Simulation summary

Task: estimate the PET-OMat-S+D3(BJ) (machine-learned potential) result for a nanosheet of VSeTe (uniaxially strained by +3% along a shortest lattice vector, transverse dimensions unchanged).
Answer: elastic strain energy 5.495 meV atom⁻¹ and 2D uniaxial stress σ (positive in tension) 1.741 N/m

Task: estimate the DFT (PBEsol) result for Li2CuSn in F-43m (in the unit cell of Li2AuSn).
Answer: density of states within about 0.2 eV of the Fermi energy 0.281 states/eV per atom and Fermi velocity averaged over the Fermi surface 9.455 10⁵ m/s

Q: What does DFT (PBEsol) give for Li2SrSnS4 in I-42m (at 1 gigapascals)?
A: The unit-cell edge length a is 6.615 angstrom, the c is 7.727 angstrom, the ρ is 3.423 g/cm³, the ⟨d_NN⟩ is 2.484 angstrom, the shortest Li–X distance (X in the first shell) is 2.435 angstrom and the first-shell Li bond distance (max.) is 2.435 angstrom.
In experiments on Li2SrSnS4 (tetragonal, I-42m) at ambient pressure, the density is 3.296 g/cm³ (calculated from X-ray cell). In experiments on Li2SrSnS4 (I-42m) at ambient pressure, a = 6.659, c = 7.918 Å (296 K, diffraction).

Q: What does GLLB-SC give for ilmenite ZnSnO3 (+3% equibiaxial strain in (0001), other strain components zero)?
A: The calculated smallest direct gap is 3.018 eV.
Experiment gives unstrained ZnSnO3 (R-3) a band gap of 3.7 eV (powder, optical absorption).

Q: What does MS2 give for zinc blende BN?
A: The formation enthalpy is -1.30 eV atom⁻¹.
As measured, BN (F-43m) has a formation enthalpy of -266.9 kJ/mol, or -1.383 eV/atom (powder, 298.15 K, fluorine bomb calorimetry).

Task: estimate the TASK result for SnGeSeTe in Pm (at 1 gigapascals).
Answer: calculated E_g 0.51 eV

Task: estimate the DFT (PBEsol) result for NbSiC2 in P3m1.
Answer: density of states within about 0.4 eV of the Fermi energy 0.283 states/eV per atom

Q: What does HSE06@PBE give for NaBaHfBiO6 in F-43m?
A: The calculated E_g is 2.81 eV.

Task: estimate the DFT (PBE) result for LaPtInSi2 in Pmm2.
Answer: first-shell Si bond distance (max.) 2.737 angstrom

Task: estimate the DFT (PBEsol) result for Mg5ZnSe6 in Cmmm (remark: without LO-TO splitting).
Answer: highest Γ-point phonon frequency 228 cm-1

Task: estimate the PBE+D3 result for T′-La2CuO4 in I4/mmm (+1.5% uniaxial strain along [100]).
Answer: cell volume per atom 14.6 Å³/atom
In the lab, unstrained La2CuO4 (Cmce) shows a volume of 13.58 Å³/atom (diffraction).

Q: What does HSE06 hybrid DFT give for InAlPSb in Pmm2 (+1.5% isotropic strain within the (010) plane)?
A: The calculated smallest direct gap is 0.846 eV.

Task: estimate the PBE+D3 result for cinnabar-type HgTe (+2.25% isotropic strain within the (0001) plane).
Answer: elastic strain energy 5.154 meV atom⁻¹ and half-trace of the in-plane stress tensor (compression negative) 1.137 GPa

Q: What does SevenNet-l3i5 (machine-learned potential) give for CoAl7 in Pmmm (+1.5% biaxial strain in the (001) plane) (remark: doubtful: it relaxed to a cell whose proportions differ from the given one's by over 8%)?
A: The cell volume per atom is 15.1 Å³/atom.

Q: What does WC give for cubic KMnF3?
A: The maximum spin magnetic moment on a single atom is 4.384 μB.
In the lab, KMnF3 (Pm-3m) shows an ordered moment of 5.1 μB (perovskite, for Mn, neutron diffraction).

Task: estimate the DFT (PBEsol) result for WTeO6 in P4/mbm.
Answer: unit-cell edge length a 5.258 angstrom, c 7.601 angstrom, ρ 6.439 g/cm³ and ⟨d_NN⟩ 1.906 angstrom

Q: What does DFT-LDA give for K5Sr2Bi3 in I4/mmm (in the unit cell of K5Sr2Sb3)?
A: The calculated E_g is 0.19 eV.

Task: estimate the DFT-LDA result for AuIn4 in Ccce.
Answer: calculated E_g 0.00 eV

Task: estimate the PET-OMat-S+D3(BJ) (machine-learned potential) result for Cd2ZnTe3 in I-4m2.
Answer: cell volume per atom 32.4 Å³/atom

Task: estimate the DFT (PBEsol) result for MgZn3O4 in Pmm2 (+0.8% uniaxial deformation along [100]).
Answer: cell volume per atom 11.9 Å³/atom

Task: estimate the MEAM (force field) result for Co5Pd3 in C2/m (-4.5% uniaxial deformation along [010]).
Answer: cell volume per atom 12.5 Å³/atom

Task: estimate the DFT (PBEsol) result for BaSnF4 in P2_1.
Answer: cell volume per atom 17.5 Å³/atom

Q: What does DFT (PBEsol) give for NbW2Mo in Pm (at 2 gigapascals)?
A: The density of states within about 0.2 eV of the Fermi energy is 0.424 states/eV per atom and the Fermi velocity averaged over the Fermi surface is 7.575 10⁵ m/s.

Q: What does DFT-LDA give for KLaZr2O6 in Pmm2 (at 8 gigapascals)?
A: The calculated smallest direct gap is 3.245 eV.